DFT results

formula  symmetry  method  E_f [eV atom⁻¹]  measured
intermetallic LiAl4  Cmmm  DFT (r2SCAN)  -0.05  -
Li4Pd3As  I4/mmm  DFT (r2SCAN)  -0.53  -
lanthanum aluminum nitride LaAlN2  Pbca  hybrid DFT (HSE06)  -1.36  -
CmVO4  P2_1/c  DFT (r2SCAN)  -3.13  -
Y3O3N  R-3m  hybrid DFT (HSE06)  -3.04  -
chalcopyrite-type ZnSiP2  -  r2SCAN+rVV10  -0.40  formation enthalpy -123.9 kJ/mol
Rb2PtSe2  Immm  r2SCAN+rVV10  -1.06  -
CaSe2  Pa-3  DFT (r2SCAN)  -1.46  -
MgZnGe3Te5  R3m  r2SCAN+rVV10  -0.29  -
magnesium indium nitride Mg6In2N  P4/mmm  DFT (r2SCAN)  -0.31  -
(PH2F2)(BF4)  P1  r2SCAN+rVV10  -2.24  -
Mo3AlC3  Pm-3m  DFT (r2SCAN)  0.13  -
Ti4GaC3 MAX phase  -  DFT (r2SCAN)  -0.94  -
intermetallic YGa  Cmcm  DFT (r2SCAN)  -0.76  formation enthalpy -0.74 eV/atom (powder, high-temperature direct synthesis calorimetry)
ThRu4As10P2  C2/m  DFT (r2SCAN)  -0.57  -
Ge3As2Te6  C2/m  rev-vdW-DF2  -0.05  -